rocksaline MgMoN2, +2.4% biaxial strain in the (11-20) plane, other dimensions held by HSE03 -> calculated smallest direct gap 2.107 eV
CaAuAg in Imm2 by PBEsol -> volume 21.9 Å³ per atom
TiPdNiGa in F-43m, on the lattice of TiPdNiAl by HSE06 -> density of states within about 0.2 eV of the Fermi level 0.551 states/eV per atom, spin polarisation near the Fermi level 8.30 %, largest spin moment on one atom 0.182 μB
Ti3NbW2Al2 in I4mm by RPA@r2SCAN -> formation energy -0.23 eV per atom
LuGeBi in Cmcm by SevenNet-l3i5 (machine-learned potential) -> shear modulus (Hill average) 19.23 GPa, Young's modulus (Hill average) 52.55 GPa, Poisson's ratio (Hill average) 0.366, longitudinal speed of sound in a polycrystal 3.006 km/s, transverse speed of sound in a polycrystal 1.382 km/s, elastic Debye temperature 158.3 K
Pb2Cd2S3Se in R-3m by HSE06 -> formation energy -0.59 eV per atom
Sr4Pt in P2/m by r2SCAN -> lattice constant a 7.119 Å, lattice constant b 4.454 Å, lattice constant c 7.301 Å, density 3.914 g/cm³, mean distance to the nearest neighbour 2.974 Å, mean distance from Pt to its 6 nearest neighbours 2.987 Å
K2PtF4 in P4/mmm by HSE06@PBE -> calculated band gap 3.19 eV
In2AlN2P in P3m1 by PBEsol -> bulk modulus 110 GPa
PbSiGe6 in I-4, +3% biaxial strain in the (001) plane by GFN1-xTB (tight binding) (remark: without LO-TO splitting) -> highest zone-center phonon 257 cm⁻¹
BaAg2HfSe2S2 in C2 by AM05 -> formation energy -1.02 eV per atom
aluminum orthotantalate in F-43m, on the lattice of AlVO4 by PBE0-1/3 -> lowest optical phonon at the zone centre (negative if imaginary) -229.6 cm⁻¹
NbRh2Zn in P4/mmm by PBEsol -> density of states within about 0.2 eV of the Fermi level 0.757 states/eV per atom, mean Fermi velocity 5.067 10⁵ m/s, shear modulus (Hill average) 68.67 GPa, Young's modulus (Hill average) 186.3 GPa, elastic constant C11 289.4 GPa, elastic constant C12 161.0 GPa
HfWAu8 in Cmmm by OFR2 -> density of states within about 0.2 eV of the Fermi level 0.503 states/eV per atom
6H-ZnS in P63mc, at 1.5 GPa by r2SCAN+D4 -> volume 19.0 Å³ per atom; vs experiment: ZnS (16-layer polytype, P63mc) at ambient pressure: volume = 19.78 Å³/atom (diffraction)
CsK3Au2Bi2 in Pm by r2SCAN50 -> calculated band gap 3.04 eV
Ca2ReNi2 in C2/m by PBEsol -> transverse speed of sound in a polycrystal 2.478 km/s, elastic Debye temperature 311.6 K
La4CuZn in P4/mmm by PBEsol -> formation energy -0.11 eV per atom
RuAg in P3m1 by r2SCAN -> resistivity times mean free path, ρλ (mean over directions) 8.153 10⁻¹⁶ Ω m², resistivity times mean free path, ρλ (in the basal plane) 6.245 10⁻¹⁶ Ω m², resistivity times mean free path, ρλ (along c) 20.95 10⁻¹⁶ Ω m²
YBi3O4Se2 in Amm2 by revTPSS (remark: doubtful) -> electron effective mass 0.33 electron masses
CrCdInF6 in P312 by PBEsol -> magnetic moment 0.33 μB per atom
LuZrSbO6 in P312 by r2SCAN -> electron effective mass 0.49 electron masses
Ag2Sb in C2/c by SOGGA11 -> lowest optical phonon at the zone centre (negative if imaginary) 28.69 cm⁻¹
K2NiF4-type Ca2SiO4 in I4/mmm, +2% biaxial strain in the (100) plane by r2SCAN -> energy relative to the unstrained cell 8.473 meV/atom, mean in-plane stress, positive in tension 6.193 GPa
TiAl2 in Cmmm by r2SCAN -> lattice constant a 3.914 Å, lattice constant b 12.08 Å, lattice constant c 3.990 Å, density 3.587 g/cm³, mean distance to the nearest neighbour 2.720 Å; vs experiment: a = 3.959, b = 12.094 Å (diffraction, on the paper's own axes); TiAl2 (I41/amd): density = 3.512 g/cm³ (X-ray density)
BaSn2Te3 in C2/c by PBEsol -> volume 37.7 Å³ per atom
KRbTeSe in P3m1 by PET-OMAD-S (machine-learned potential) -> volume 38.9 Å³ per atom
Mg2SnGe2O8 in C2/m by r2SCAN+D3(BJ)-ATM -> electron effective mass 0.33 electron masses
AuGeBi in P3m1 by PBEsol -> lowest optical phonon at the zone centre (negative if imaginary) 79.87 cm⁻¹
K2NaBi in P63/mmc, -3% biaxial strain in the (0001) plane by HSE06 (remark: without LO-TO splitting) -> highest zone-center phonon 165 cm⁻¹
IrAgCu2Al4 in Cmm2, on the lattice of IrCoCu2Al4 by r2SCAN+SOC -> density of states within about 0.2 eV of the Fermi level 0.265 states/eV per atom
InSbGeTe4 in R3m, +1% biaxial strain in the (0001) plane by rVV10 -> volume 32.1 Å³ per atom